At the G0W0 with spin-orbit coupling level, lead titanate (PbTiO₃) (Pcca) shows a calculated band gap of 4.24 eV.

According to DFT-HSE06, silica (SiO₂) (P3₁21) has a calculated band gap of 7.87 eV. Experimentally, it has a band gap of 9.0 eV (quartz, approximate).

At the DFT-r2SCAN level, La₃Mg₃PtSi₂ (P-62m) shows a calculated band gap of 0.00 eV.

At the DFT-HSE06 level, BaNi₂O₂ (I4₁/amd) shows a calculated band gap of 1.94 eV.

At the DFT-r2SCAN level, Mn₂Ni₃Ga (P6₃/mmc) shows a calculated band gap of 0.00 eV.

At the DFT-r2SCAN level, La₂MoN₃ (P2₁/m) shows a calculated band gap of 0.00 eV.

At the DFT-HSE06 level, MgB3N3Se (P-1) shows a calculated band gap of 3.94 eV.

At the GW (G0W0@r2SCAN) level, cesium antimony bromide (Cs₃Sb₂Br₉) (P-3m1) (start: r²SCAN) shows a calculated band gap of 3.15 eV. Experiment gives it an optical gap of 2.52 eV (powder, absorption edge).

At the DFT-HSE06 level, CrTeI (P4₁2₁2) shows a calculated band gap of 0.50 eV.

At the DFT-HSE06 level, Co₂IrO₆ (P-31m) shows a calculated band gap of 1.12 eV.

According to DFT-HSE06, tetragonal sodium tantalate has a calculated band gap of 3.79 eV. When NaTaO3 (perovskite) is measured, the band gap is 4.0 eV (approximate value).

At the r2SCAN+U+rVV10 level, Ta₂VO₇ (P2₁/c) shows a calculated band gap of 1.05 eV.

At the DFT-r2SCAN level, Nb₄Fe₅Ge₃ (Amm2) shows a calculated band gap of 0.00 eV.

At the DFT-HSE06 level, Li₄Y₃BiF₁₆ (P-4) shows a calculated band gap of 7.48 eV.

At the DFT-r2SCAN level, Tl₂MoO₆ (P321) shows a calculated band gap of 1.68 eV.

According to DFT-r2SCAN, SrTi₃Ag₅ (I4/mmm) has a calculated band gap of 0.00 eV.